Task: estimate the r²SCAN result for Ta$_{2}$VFe$_{2}$CoSb$_{3}$ (P3m1, trigonal).
Answer: calculated band gap 0.00 eV

Task: estimate the r²SCAN+rVV10 result for Na$_{3}$In$_{3}$Sn$_{5}$ (P$\bar{4}$3m, cubic).
Answer: heat of formation -0.19 eV per atom

Task: estimate the G0W0 from r²SCAN result for aluminum tantalate (C2/m, monoclinic).
Answer: minimum direct G0W0 band gap (r2SCAN starting point) 7.02 eV and E$_{g}$,dir − E$_{g}$ (G0W0 on r2SCAN) 0.31 eV

Task: estimate the r²SCAN+rVV10 result for BeSn2N2 (P21).
Answer: calculated smallest valence-to-conduction band separation at the same k-point 0.46 eV

Task: estimate the r²SCAN+U+rVV10 result for LaFeSnO5 (Pna21).
Answer: net spin moment 0.00 μ_B/atom

Task: estimate the r²SCAN result for Mn$_{4}$PbAs$_{2}$ (R$\bar{3}$m, rhombohedral).
Answer: heat of formation -0.22 eV per atom

Q: What does r²SCAN give for Ag$_{2}$MgGeS$_{4}$ (Pmn2$_{1}$, orthorhombic)?
A: The mass per unit volume is 4.09 g/cc, the decomposition energy ΔE$_{d}$ (compound minus competing phases) is 8 meV per atom and the atomisation energy per atom is 3.54 eV per atom.

Q: What does GGA-PBEsol give for FeNbTe$_{2}$ (Pmna, orthorhombic)?
A: The V/N is 22.3 Å3/atom.
When it is measured, the volume is 22.38 Å³/atom (diffraction).